Calculated properties

With PBEsol, we obtain for Hg4S2SeTe (Pmmm, orthorhombic) an energy of formation of -0.03 eV/atom.
Calculations on MgO (at 5 GPa) with GW (G0W0@PBE) yield a calculated smallest direct gap of 7.540 eV. In the lab, MgO (Fm-3m) at ambient pressure shows a band gap of 7.8 eV (direct).
Calculations on rutile GeO2 (P4_2/mnm, tetragonal) with PBE yield a volume of 9.8 Å³/atom. In experiments on it, the volume is 9.26 Å³/atom (diffraction).
Calculations on Ge9C (Cm, monoclinic) with WC (remark: doubtful: it includes the strain energy of another functional's geometry) yield an energy of formation of 0.21 eV/atom.
With MACE-MPA-0 (machine-learned potential), we obtain for In2Ni3Au (P-6m2, hexagonal) a lowest optical phonon at the zone centre (negative if imaginary) of 55.97 cm⁻¹.
With r²SCAN, we obtain for AlBaGeH (P3m1, trigonal) (-1.5% uniaxial strain along [0001]) an energy relative to the unstrained cell of 1.163 meV/atom and a uniaxial stress, positive in tension of -0.979 GPa.
Calculations on MnS2 (Pa-3, cubic) with HSE06 yield a calculated band gap of 1.16 eV.
Calculations on CuNd2O4 (I4/mmm, tetragonal) (+1.5% biaxial strain in the (001) plane, other dimensions held) with PBEsol yield a density of states within about 0.2 eV of the Fermi level of 1.693 states/eV per atom, a spin polarisation near the Fermi level of 95.29 %, a largest spin moment on one atom of 2.765 μB, an energy relative to the unstrained cell of 7.783 meV/atom and a mean in-plane stress, positive in tension of 6.311 GPa. Measurements on unstrained CuNd2O4 (I4/mmm) find an ordered moment of 1.3 μB (for Nd, 0.4 K, neutron diffraction).
Calculations on cubic PbCsF3 (Pm-3m, cubic) (-0.75% biaxial strain in the (001) plane) with PBE yield an energy relative to the unstrained cell of 1.145 meV/atom and a mean in-plane stress, positive in tension of -0.712 GPa.
With PBEsol, we obtain for In2NbTaSe4 (P-6m2, hexagonal) (at 1.5 GPa) a volume of 22.4 Å³/atom.
With rev-vdW-DF2, we obtain for ordered W0.75Mo0.25O3 (I4mm, tetragonal) (-0.8% uniaxial strain along [001]) a calculated smallest direct gap of 0.313 eV.
Calculations on Fe7Co4Ni3 (P4/mmm) (-2.25% uniaxial strain along [001], other dimensions held) with PBEsol yield a mean distance to the nearest neighbour of 2.409 Å, a shortest distance from Ni to its first shell of neighbours of 2.410 Å and a longest distance from Ni to its first shell of neighbours of 2.854 Å.